Computed values

Formula & Space group & measured & Theory & Result \\
\hline
lithium zirconate & C2/m, monoclinic & Li2ZrO3 (C2/c): formation enthalpy -3.044 eV/atom (298 K, Kubaschewski's thermochemical tables) & DFT-r2SCAN & ΔE$_f$ -2.92 eV/atom \\
nickel oxyhydroxide & Cm, monoclinic & - & r2SCAN+U & magnetic moment per atom 0.25 μB/atom \\
silver copper oxide (AgCuO$_2$) & C2/m, monoclinic & AgCuO2 (R-3m): volume 12.39 Å³/atom (diffraction) & DFT-r2SCAN & mean atomic volume 12.0 Å3/atom \\
ferric oxide & C2, monoclinic & Fe2O3 (α, corundum, R-3c): ordered moment 5 μB (for Fe, approximate, neutron diffraction); Fe2O3 (γ, Fd-3m): saturation magnetisation 0.5 T (powder, acicular recording particles, rounded value) & DFT-r2SCAN & largest atom-resolved magnetic moment 3.77 μB; magnetization 0.54 T; E(lowest non-FM order) − E(FM) -363 meV per magnetic atom \\
potassium lithium rhodium fluoride (K$_2$LiRhF$_6$) & Fm$\bar{3}$m, cubic & - & DFT-r2SCAN & ΔE$_f$ -2.68 eV/atom \\
defect chalcopyrite CdGa2S4 & I-4 & electronic permittivity 6.2 (along c, 300 K) & DFT-r2SCAN & electronic dielectric permittivity ε$_{el}$ (r2SCAN meta-GGA) 5.36 \\
TlFe2CrO6 & R3 & - & r2SCAN+U & largest atom-resolved magnetic moment 3.95 μB; magnetization 0.32 T; E(lowest non-FM order) − E(FM) -157 meV per magnetic atom \\
platinum gallium selenide (PtGaSe$_3$) & P3m1, trigonal & - & r2SCAN+rVV10 & magnetic moment per atom 0.00 μB/atom \\